Simulation summary

Formula & Space group & Case & experiment & Method & Remark & Result \\
\hline
barium metaniobate & P$\bar{3}$ & interstitial hydrogen ($\mathrm{H_{i}}$) & - & the study of a defect (r²SCAN, against HSE06's band edges, with one trapped carrier's self-interaction removed) & - & E$_f$(defect) at E$_F$ = (E$_V$ + E$_C$)/2 for the most favorable chemical potentials 0.22 eV \\
mercury zinc beryllium telluride (HgZnBeTe$_3$) & Imm2 & - & - & DFT-HSE06 & - & calculated band gap 1.69 eV \\
lutetium scandium carbide (LuScC) & C2/m & - & - & DFT-r2SCAN & the magnetic order is undecided & largest atom-resolved magnetic moment 0.03 μB; μ$_{0M}$ 0.04 T; modulus of the electron spin polarization P(E$_F$) 32 % \\
tantalum tin carbide (Ta$_6$Sn$_3$C$_4$) & P$\bar{6}$m2 & - & - & DFT-r2SCAN & - & total magnetic moment per atom 0.00 μ_B/atom \\
calcium titanium tin oxide (Ca$_2$TiSnO$_6$) & P2$_1$/c & - & - & DFT-r2SCAN & - & density 4.84 g/cc; signed distance to the hull of all other phases (positive above) 9 meV atom⁻¹; atomization energy per atom 5.88 eV atom⁻¹ \\
thallium tungsten oxide (Tl$_2$WO$_6$) & P2/c & - & - & DFT-r2SCAN & - & electronic dielectric permittivity ε$_{el}$ (r2SCAN meta-GGA) 6.20 \\
LuSiO$_2$N & C2/c & - & - & PBEsol ΔSCF, scaled to measurement & - & estimated E$_{abs}$ (Ce³⁺, lowest 4f→5d) 3.45 eV \\
Ag(S8)2(AsF6) & C2/c & - & - & r²SCAN+rVV10 & - & E$_f$ -0.72 eV atom⁻¹ \\
SrRuO3 & Pnma & no spin & SrRuO3 (orthorhombic perovskite, Pnma): density = 6518 kg/m³, or 6.518 g/cm³ & DFT-r2SCAN & - & density 6.30 g/cc; atomization energy per atom 5.26 eV atom⁻¹; total density of states (TDOS) at E$_F$ 0.435 per eV per atom \\
YV7S14 & P-3 & - & - & DFT-r2SCAN & the magnetic order is undecided & total magnetic moment per atom 0.45 μ_B/atom \\
Si$_2$O(BO$_3$)$_2$ & R$\bar{3}$ & - & - & DFT-r2SCAN & - & E$_f$ -2.76 eV atom⁻¹ \\
AgGa$_2$O$_3$(OH) & Pmn2$_1$ & - & - & DFT-r2SCAN & - & modulus of elasticity in shear 50 GPa; modulus of elasticity in tension 133 GPa \\